First-principles data

We ran HSE06 on intermetallic MnPtCu2 (space group I4/mmm, tetragonal) and found that its bulk modulus is 140 GPa.
We ran r²SCAN on ZrNbP (space group I4/mmm) and found that its crystal density is 6.883 g/cm³, its nearest-neighbor distance averaged over all atoms is 2.701 Å, its lattice constant a is 3.818 Å, its lattice constant c is 14.24 Å and its average distance from the P site to its 9 nearest neighbors is 2.731 Å.
When the magnesium iron fluoride MgFeF6 (space group R-3, rhombohedral) ((0001) plane strained biaxially by +1.6%) is calculated with PET-OMat-S (machine-learned potential), the V/N is 13.3 A^3/atom.
We ran HSE06 on intermetallic Cu3Sn4 (space group C2/m, monoclinic) (shear strain of +3.38% between the [100] and [010] directions) and found that its DOS within ~0.2 eV of EF is 0.312 states/eV per atom, its energy relative to the unstrained structure is 1.958 meV per atom and its tangential stress is 0.952 GPa.
When the potassium platinum sulfide K2PtS2 (space group Cmc2_1, orthorhombic) (under 3 GPa) is calculated with GGA-PBEsol (remark: without LO-TO splitting), the highest phonon wavenumber at q = 0 (without LO–TO splitting) is 368 cm-1.
We ran PET-OMat-S (machine-learned potential) on the nickel germanide NiGe2 (space group Pnnm, orthorhombic) and found that its bulk modulus is 101 GPa.
When Ac1 Cl1 S1 (space group F-43m, cubic) is calculated with HSE06 (remark: without LO-TO splitting), the highest phonon wavenumber at q = 0 (without LO–TO splitting) is 220 cm-1.
We ran BLYP on intermetallic Ta2Hf2Ru (space group I4/mmm, tetragonal) and found that its V/N is 19.6 A^3/atom.
When Ga1 O1 P1 S3 (space group P1, triclinic) (uniaxial strain ∥ [001]: +2.4%, transverse dimensions constant) is calculated with r²SCAN (remark: without LO-TO splitting), the highest phonon wavenumber at q = 0 (without LO–TO splitting) is 983 cm-1.
We ran PBEsol+DMFT on CoGa2Al6 (space group P-62m) and found that its calculated E_gap is 0.00 eV.
When intermetallic Sc2ZnAl (space group P4/mmm, tetragonal) ((110) plane strained biaxially by +3%) is calculated with LDA, the calculated E_gap is 0.00 eV.
We ran vdW-DF on BaLaPd2Sb2 (space group P-3m1) and found that its DOS within ~0.2 eV of EF is 0.498 states/eV per atom.
When the potassium silicide KSi (space group P3m1, trigonal) is calculated with r²SCAN+D3(BJ), the V/N is 33.4 A^3/atom. In the lab, KSi (P-43n) shows a volume of 31.40 Å³/atom (293 K, diffraction).
When the cesium indium bromide CsInBr2 (space group R-3m, rhombohedral) ((0001) plane strained biaxially by +1.5%) is calculated with WC, the calculated direct gap Eg,dir is 2.846 eV.
We ran PET-MAD-S 1.6+D3(BJ) (machine-learned potential) on GaBr2I (space group P-1) and found that its V/N is 35.0 A^3/atom.
When intermetallic Mg2ScPb (space group P4/mmm, tetragonal) (fixed Mg2ScSn cell) is calculated with HSE06, the DOS within ~0.2 eV of EF is 0.300 states/eV per atom and the mean magnitude of the group velocity on the Fermi surface is 7.817 10⁵ m/s.